Calculated properties

vdW-DF2 predicts that gallium tantalate (Cmmm) (+3% uniaxial strain along [010], other dimensions held) has a computed lowest direct bandgap of 1.899 eV.

DFT-LDA predicts that 2H-molybdenum ditelluride (+1% uniaxial strain along [11-20]) has a computed lowest direct bandgap of 0.963 eV. In the lab, unstrained MoTe2 (P63/mmc) shows a smallest direct gap of 1.03 eV (room-temperature photoluminescence).

HSE06 hybrid DFT gives Sr3Ca3SnS8 (R-3m) (-1.5% uniaxial strain along [11-20]) a computed lowest direct bandgap of 2.046 eV.

HSE06 hybrid DFT gives AlN (F-43m) (+2.25% shear strain between [110] and [001]) a computed lowest direct bandgap of 5.465 eV. When AlN (F-43m) is measured, the smallest direct gap is 5.93 eV (film, spectroscopic ellipsometry).

HSE06 hybrid DFT predicts that AgCd2GaTe4 (I-42m) has a computed lowest direct bandgap of 1.341 eV.

HSE06 hybrid DFT predicts that Sr4SbBiO (I4mm) (on the lattice of Ba4SbBiO) has a computed lowest direct bandgap of 1.163 eV.

DFT-LDA predicts that CsLaIn2I6 (R3) (+1.6% biaxial strain in the (0001) plane) has a computed lowest direct bandgap of 2.179 eV.

ωB97X gives HfZrGe2O8 (I-4m2) a computed lowest direct bandgap of 11.53 eV.

DFT (PBEsol) gives BaSiP2O8 (C2/m) (-2% uniaxial strain along [010]) a computed lowest direct bandgap of 5.566 eV.

r2SCANh predicts that NaLiCdO2 (P3m1) has a computed lowest direct bandgap of 2.257 eV.

r2SCAN meta-GGA gives Cu2In2Se3S (C2) (at 4 GPa) a computed lowest direct bandgap of 0.295 eV. As measured, CuInSe1.5S0.5 (alloy, I-42d) has a band gap of 1.1 eV (film, 295 K, optical transmission).

r2SCAN meta-GGA predicts that Ge3Se4O2 (P1) (+2.4% biaxial strain in the (010) plane, other dimensions held) has a computed lowest direct bandgap of 1.722 eV.

HISS gives Ca4MgTe5 (Immm) a computed lowest direct bandgap of 3.035 eV.

DD-RSH-CAM gives K2TlAsCl6 (R3) (+0.8% biaxial strain in the (11-20) plane) (remark: doubtful: the cells may differ in a second way, such as a distortion that only some of them made, so their differences needn't come from the stated change) a computed lowest direct bandgap of 4.248 eV.

DFT (PBEsol) gives Fr3CsBr4F4 (Amm2) a computed lowest direct bandgap of 2.616 eV.

HISS+SOC predicts that Sn2GeSi5 (P3m1) (-0.8% biaxial strain in the (0001) plane) (remark: doubtful) has a computed lowest direct bandgap of 0.516 eV.